crystal  space group  case  method  calculated band gap [eV]  experiment
GaAlN2  No. 26  -3% (001) biaxial strain, out-of-plane dimension fixed  HSE06  4.81  -
BaIBr  Pnma  -  DD-r2SCANH  5.55  optical gap = 5.3 eV (78 K)